Within DFT-HSE06, AgAl2Te4 (space group P-42m) is found to have a density of states within about 0.2 eV of the Fermi level of 0.423 states/eV per atom, a shear modulus (Hill average) of 10.56 GPa, a Young's modulus (Hill average) of 28.31 GPa, an elastic constant C11 of 46.03 GPa, an elastic constant C12 of 31.70 GPa and an elastic constant C13 of 18.20 GPa.
CeAuGe (space group P63mc) (ε_biax = -2.4% in the (11-20) plane, all other strains zero) was studied in DFT-PBEsol, where its spin polarisation near the Fermi level equals 82.05 %, its largest spin moment on one atom equals 0.772 μB and its mean in-plane stress, positive in tension equals -5.668 GPa. In the lab, unstrained CeAuGe (P63mc) shows an ordered moment of 1.1 μB (for Ce, neutron powder diffraction).
La3LuSc2O9 (space group P3m1) (ε_biax = -3% in the (0001) plane, all other strains zero) was studied in DFT-r2SCAN, where its mean electron effective mass equals 1.78 m_e.
Within EV93, MnNi2Al (space group Cmmm) (fixed MnPt2Al cell) is found to have a density of states within about 0.2 eV of the Fermi level of 0.485 states/eV per atom, a mean Fermi velocity of 4.667 10⁵ m/s, a spin polarisation near the Fermi level of 3.71 % and a largest spin moment on one atom of 3.744 μB.
C6H6AlIO2 (space group P-1) (at 1 GPa) was studied in r²SCANh, where its computed band gap equals 3.8 eV.
zinc-blende cadmium selenide (+2.4% biaxial strain parallel to (110)) was studied in DFT-r2SCAN, where its mean electron effective mass equals 0.09 m_e. Measurements on CdSe (F-43m) find an electron mass of 0.119 m_e (film, doped, 10.5 nm, 4.2 K, cyclotron resonance).
antimony telluride (Sb2Te3) (space group R-3c) was studied in PET-OMAD-S (machine-learned potential), where its volume equals 35 Å³/atom. In the lab, Sb2Te3 (R-3m) shows a volume of 31.97 Å³/atom (302 K, diffraction).
Within r²SCAN+rVV10, Mn2Cl2BrI (space group R3m) (-0.5% strain applied along the [0001] axis) is found to have a net magnetic moment of 1.7 μB/atom.
Within mBEEF, KAcFeH6 (space group P3m1) (remark: doubtful: it relaxed to a cell whose proportions differ from the given one's by over 8%) is found to have a computed band gap of 2.0 eV.
CrMoP2 (space group P-3m1) was studied in rev-vdW-DF2 (remark: doubtful: it includes the strain energy of another functional's geometry), where its energy relative to the P-6m2 order with 12% unlike pairs equals -1.960 meV/atom.
Within DFT-r2SCAN, cobalt digermanide (CoGe2) (space group I4/mcm) is found to have a volume of 14 Å³/atom.
Within DFT-r2SCAN, MgHg2SSe2 (space group P3m1) is found to have a volume of 22 Å³/atom.
Within PBEsol+D3, C16H14IN3S2 (space group P1) (P = 6 GPa) (remark: doubtful) is found to have a hole mass (harmonic mean over directions) of 5.069 m_e.
Within HSE06+D3(BJ), AgI4 (space group C2/m) (remark: doubtful: it includes the strain energy of another functional's geometry) is found to have a formation energy of -0.3 eV/atom.
Si3Sb4 (space group P-43m) was studied in SCAN, where its volume equals 28 Å³/atom.
Within DFT-r2SCAN, ordered Al0.5Ga0.5Ni3 (space group P4/mmm) is found to have a volume of 11 Å³/atom.
Within DFT (LDA), Fe3Rh2 (space group P4/mmm) is found to have a net magnetic moment of 2.1 μB/atom. Experiment gives Fe0.6Rh0.4 (alloy) a saturation moment per atom of 2.26 μB (0 K).
Within DFT (LDA), In3BP4 (space group R-3m) (P = 6 GPa) is found to have a density of states within about 0.2 eV of the Fermi level of 0.412 states/eV per atom.
NbCu2 (space group Immm) was studied in DFT-r2SCAN, where its lowest optical phonon at the zone centre (negative if imaginary) equals 130.4 cm⁻¹.
YAu3As2 (space group C2/m) was studied in optPBE-vdW, where its density of states within about 0.4 eV of the Fermi level equals 0.219 states/eV per atom.
Within DFT-r2SCAN, Zr3NbTa6Si8 (space group P1) is found to have a computed band gap of 0.0 eV.
C6H28N6S6Si2 (space group P-1) was studied in DFT (LDA) (remark: doubtful: the cell isn't fully relaxed), where its formation energy equals -0.5 eV/atom.
Within v2-sregTM, AgCr4MnSe8 (space group F-43m) (-2.4% biaxial strain parallel to (001)) is found to have a net magnetic moment of 1.1 μB/atom.
ordered Cd0.75Hg0.25Se (space group R3m) was studied in DFT (LDA), where its shear modulus (Hill average) equals 13.43 GPa, its Young's modulus (Hill average) equals 37.68 GPa, its elastic constant C11 equals 91.08 GPa, its elastic constant C12 equals 57.23 GPa, its elastic constant C13 equals 49.71 GPa and its elastic constant C33 equals 88.59 GPa.
Within r²SCAN+SOC, Sr2InBi5 (space group I4/mmm) (I4/mmm starting geometry) is found to have a volume of 32 Å³/atom.
Within rVV10, FeNb2S6 (space group Cm) (+0.8% uniaxial strain along [010]) (remark: doubtful) is found to have a hole mass (harmonic mean over directions) of 2.017 m_e.
Within DFT-HSE06, CuPN2 (space group I-42d) (ε_biax = +2.4% in the (001) plane, all other strains zero) is found to have a mean distance to the nearest neighbour of 1.783 Å, a shortest distance from Cu to its first shell of neighbours of 2.178 Å and a longest distance from Cu to its first shell of neighbours of 2.178 Å.
B-tantalum pentoxide (+2.25% strain along the [100] axis, no transverse cell relaxation) was studied in DFT-r2SCAN, where its energy relative to the unstrained cell equals 5.581 meV/atom and its uniaxial stress, positive in tension equals 6.997 GPa.
GeBi2Sb2Se7 (space group P-3m1) was studied in DFT-r2SCAN (remark: doubtful: it includes the strain energy of another functional's geometry), where its formation energy equals -0.3 eV/atom.
Within DFT-HSE06, AgC5N6H3 (space group P21/c) (+1.2% strain applied along the [001] axis) is found to have a computed smallest direct gap of 3.157 eV.
Within DFT-PBEsol, Rb3TaSeTe3 (space group Cmc21) (ordered, space group Cm, 40% unlike pairs) is found to have a hole mass (harmonic mean over directions) of 0.863 m_e.
Within vdW-DF-cx, HfPtTe4 (space group C2/m) is found to have a density of states within about 0.2 eV of the Fermi level of 0.422 states/eV per atom.